Simulation summary

## hexagonal Cl₃CoCs (P6₃/mmc)
PBE results
density: 3.530 g/cm³
mean distance to the nearest neighbour: 2.689 Å
lattice constant a: 7.388 Å
lattice constant c: 5.934 Å
mean distance from the Co site to its 8 nearest neighbours: 2.569 Å
experimental value: a = 7.19, c = 6.03 Å (hexagonal, CsNiCl3 type)

## SSeZr, two-dimensional (2D) nanosheet
PBEsol results
remark: doubtful
electron affinity: 5.2 eV

## trigonal PtS₂Se₂Sn (P3m1)
r2SCAN results
calculated smallest direct gap: 1.204 eV

## gamma′-Co₃Ti
PBE results
volume: 12 Å³ per atom
experimental value: volume 11.80 Å³/atom (diffraction)

## ScTaNb2Mn2 (Imm2), -3% biaxial strain in the (001) plane, other dimensions held
PBE results
density of states within about 0.2 eV of the Fermi level: 0.699 states/eV per atom

## orthorhombic B₃InN₄ (Imm2)
PET-OMat-S+D3(BJ) (machine-learned potential) results
volume: 12 Å³ per atom

## half-Heusler BiNiY (F-43m), +1.5% biaxial strain in the (001) plane
r2SCAN+rVV10 results
energy relative to the unstrained cell: 6.317 meV/atom
mean in-plane stress, positive in tension: 2.964 GPa

## Cu3S2Se (P-6m2)
LDA results
volume: 17 Å³ per atom

## ScGe2SbTe5 (P3m1), +0.75% biaxial strain in the (0001) plane
rev-vdW-DF2 results
hole mass (harmonic mean over directions): 0.128 m_e
energy relative to the unstrained cell: 0.770 meV/atom
mean in-plane stress, positive in tension: 0.596 GPa

## Re2AuGa (P4/mmm)
LAK results
energy of formation: 0.6 eV per atom

## Pt3NiGeSi3 (Pm)
WC results
density of states within about 0.2 eV of the Fermi level: 0.274 states/eV per atom

## NaLiBr2 (P4/mmm), on the lattice of NaLiCl2
PET-MAD-S 1.6 (machine-learned potential) results
remark: without LO-TO splitting
top optical phonon: 267 cm⁻¹

## orthorhombic HfNTi (Cmmm), -1% biaxial strain in the (010) plane
PBE results
longest distance from N to its first shell of neighbours: 2.223 Å
strain normal to the (010) plane: 0.545 %

## monoclinic Ge₄S₃Se₅ (C2), -1% biaxial strain in the (001) plane
PBE results
calculated smallest direct gap: 1.919 eV

## tetragonal BiCaK (P4/nmm)
HSEsol results
calculated band gap: 1.4 eV

## trigonal N₃Ru₂Zr (P-3m1)
PET-OMat-S (machine-learned potential) results
shear modulus (Hill average): 141.2 GPa
Young's modulus (Hill average): 364.4 GPa
elastic constant C11: 534.1 GPa
elastic constant C12: 226.9 GPa
elastic constant C13: 188.8 GPa
elastic constant C33: 380.2 GPa

## tetragonal LaNaO₆Ta₂ (P4/mmm)
SevenNet-l3i5 (machine-learned potential) results
energy of formation: -2.8 eV per atom

## hexagonal CdCu₂Sn (P-6m2), +2.4% biaxial strain in the (11-20) plane, other dimensions held
PBE results
density of states within about 0.2 eV of the Fermi level: 0.480 states/eV per atom
mean Fermi velocity: 9.324 10⁵ m/s
mean in-plane stress, positive in tension: 3.322 GPa

## Cu3Au-type Ir₃Ta
r2SCAN+SOC results
volume: 15 Å³ per atom
experimental value: volume 14.70 Å³/atom (diffraction)

## trigonal CoCuPt (P3m1), on the lattice of CoAgCu
optB88-vdW results
net moment: 0.0 μB per atom

## monoclinic Ge₃N₈Si₂Sn (Pm), +1.6% biaxial strain in the (001) plane, other dimensions held
PBEsol results
remark: doubtful
energy relative to the unstrained cell: 6.765 meV/atom

## orthorhombic HfO₆Pb₂Ti (Pmm2)
SevenNet-l3i5 (machine-learned potential) results
lowest optical phonon at the zone centre (negative if imaginary): -70.58 cm⁻¹

## tetragonal BiCuOSe (P4/nmm), at 10 GPa
r2SCAN results
lowest optical phonon at the zone centre (negative if imaginary): 60.93 cm⁻¹

## C15 ScAl2 (Fd-3m), -1.5% uniaxial strain along [111]
PBE results
volume: 18 Å³ per atom

## hexagonal SeZn (P6₃mc), on the lattice of ZnS
r2SCAN results
mean distance to the nearest neighbour: 2.331 Å
mean distance from the Se site to its 4 nearest neighbours: 2.334 Å

## orthorhombic NbSi₆Ta₂ (C222)
PBE results
energy of formation: -0.5 eV per atom

## NaLiTe (P4/nmm)
LDA results
lowest optical phonon at the zone centre (negative if imaginary): 72.45 cm⁻¹

## rhombohedral GeSi₄ (R3m), +2% biaxial strain in the (10-10) plane, other dimensions held
PBEsol results
hole mass (harmonic mean over directions): 0.177 m_e
energy relative to the unstrained cell: 10.60 meV/atom
mean in-plane stress, positive in tension: 4.033 GPa

## ZnO (F-43m)
PET-OMat-S+D3(BJ) (machine-learned potential) results
bulk modulus: 135 GPa
experimental value: ZnO (wurtzite, P63mc): bulk modulus 139 GPa (low-temperature limit)

## rhombohedral BaO₂Zr (R3m), -2% uniaxial strain along [0001]
PBE results
mean transverse strain: 0.287 %

## orthorhombic HfSi₄Ti₃ (Pmmm)
RPBE results
density of states within about 0.2 eV of the Fermi level: 0.515 states/eV per atom

## NaLiFe2F6 (Amm2), +1% uniaxial strain along [001]
PET-OMat-S (machine-learned potential) results
remark: doubtful: it relaxed to a cell whose proportions differ from the given one's by over 8%
energy relative to the unstrained cell: 0.243 meV/atom
uniaxial stress, positive in tension: 0.667 GPa